DFT results

| crystal | space group | case | method | result | observed |
|---|---|---|---|---|---|
| PtSnTe4 | - | free-standing 2D crystal | HSEsol | E_vac − E_CBM 5.0 eV | - |
| Pb4S2TeSe | Pm | - | rVV10 | hole effective mass (harmonic mean over directions) 0.221 m₀; shear modulus (VRH average) 16.37 GPa; polycrystalline Young's modulus (Hill) 42.83 GPa; ν_VRH 0.308 | - |
| Zn3SSe2 | P3m1 | +0.5% uniaxial strain parallel to [1-100] | HSE06@PBE | computed E_gap 2.5 eV | - |
| Al2GaYN4 | P-42m | same cell size and shape as InGaAl2N4 | GGA-PBEsol | computed E_gap 2.1 eV | - |
| Co3RuSi8 | C2/m | - | GFN1-xTB (tight binding) | V/N 14 Å³/atom | - |
| SnW3C | Pm-3m | - | vdW-DF2 | density of states within about 0.2 eV of the Fermi energy 0.548 states/eV per atom | - |
| GaPtLi2 | F-43m | - | LDA | density of states within about 0.2 eV of the Fermi energy 0.327 states/eV per atom; Fermi-surface average of vF 8.848 10⁵ m/s | - |
| In2CS | R3m | -2% biaxial strain in the (0001) plane | PET-OMat-S (machine-learned potential) | V/N 21 Å³/atom | - |
| kalsilite (AlKSiO4) | P6_3 | -3% biaxial strain parallel to (11-20) | HSE06@PBE | computed direct band gap 6.440 eV | - |
| orthorhombic bismuth orthoniobate | - | +1.5% shear, axes [100] and [010] | GGA-PBEsol | hole effective mass (harmonic mean over directions) 2.281 m₀; energy difference ΔE with respect to the unstrained lattice 0.292 meV per atom; shearing stress (τ) 0.397 GPa | - |
| Sc2LuAlO6 | P-6m2 | - | WC | computed E_gap 3.5 eV | - |
| beta-InSe | P63/mmc | +0.8% biaxial strain in the (0001) plane | GW (G₀W₀@PBE) | computed E_gap 0.8 eV | unstrained InSe (P63/mmc): band gap = 1.27 eV (300 K, optical absorption) |
| GaB5N4P2 | Amm2 | - | r²SCAN+rVV10 | density of states within about 0.4 eV of the Fermi energy 0.111 states/eV per atom | - |
| B2 TiCu | Pm-3m | - | r²SCAN | density of states within about 0.2 eV of the Fermi energy 0.539 states/eV per atom; Fermi-surface average of vF 4.021 10⁵ m/s; spin polarisation of the electronic states near the Fermi level -12.00 %; maximum local spin moment 0.696 μ_B | - |
| Ni9V3La2As7 | P-6 | - | GGA-PBE | V/N 15 Å³/atom | - |
| AuIn3P4 | Pmmm | - | RPBE | E_form 0.3 eV atom⁻¹ | - |